{"compound": "Ti2CuAl3", "space_group": "Pm", "method": "HSE06", "density of states N(E) averaged over approximately EF ± 0.2 eV [states/eV per atom]": 0.331}
{"compound": "RuRh4Ti5", "space_group": "P4/mmm", "method": "HSEsol", "cell volume per atom [Å^3/atom]": 14}
{"compound": "trigonal Be2HgSnTe4", "space_group": "P3m1", "method": "rSCAN", "remark": "doubtful: it includes the strain energy of another functional's geometry", "ΔEf [eV/atom]": -0.2}
{"compound": "B19 MoRh", "system": "+2.4% axial strain in the [010] direction", "method": "PBEsol", "minimum optical phonon frequency ω_min at the Γ point (imaginary modes negative) [cm-1]": 77.15}
{"compound": "monoclinic Mg3S2SeTe2Zn2", "space_group": "Cm", "method": "PBEsol+D3(BJ)", "formation energy referenced to the Cm phases of Zn5S2SeTe2 and Mg5S2SeTe2 [meV atom⁻¹]": 30.15}
{"compound": "tetragonal BeCdGe2P4", "space_group": "I-4", "method": "PBEsol", "remark": "without LO-TO splitting", "highest-frequency Γ mode without LO–TO splitting [cm-1]": 535}
{"compound": "L10 FeNi", "space_group": "P4/mmm", "system": "-3% axial strain in the [100] direction", "method": "optPBE-vdW", "magnetization M [μB per atom]": 1.6, "experiment": "unstrained Fe0.5Ni0.5 (alloy, Fm-3m): saturation moment per atom 1.65 μB (magnetisation)"}
{"compound": "B33 NiTi", "space_group": "Cmcm", "method": "HSEsol", "minimum optical phonon frequency ω_min at the Γ point (imaginary modes negative) [cm-1]": 166.2}
{"compound": "tetragonal AlRuW", "space_group": "I4mm", "method": "TM", "ρλ perpendicular to the c-axis [10⁻¹⁶ Ω m²]": 12.88, "ρλ product along [001] [10⁻¹⁶ Ω m²]": 10.73}
{"compound": "orthorhombic CdMg2Te4Zn", "space_group": "Pmm2", "method": "PBEsol", "conduction-band effective mass [m_e]": 0.12}
{"compound": "monoclinic As2In4NP", "space_group": "Cm", "system": "P = 2 GPa", "method": "r²SCAN", "a-axis lattice constant [Å]": 14.94, "lattice constant b [Å]": 4.053, "cell parameter along the c axis [Å]": 6.997, "volumetric mass density [g/cc]": 5.783, "mean nearest-neighbor separation [Å]": 2.374, "shortest In–neighbor distance in the first coordination shell [Å]": 2.212}
{"compound": "Sb2S2Se", "space_group": "R-3m", "system": "-1.5% biaxial strain in the (0001) plane", "method": "rVV10", "remark": "without LO-TO splitting", "highest-frequency Γ mode without LO–TO splitting [cm-1]": 268}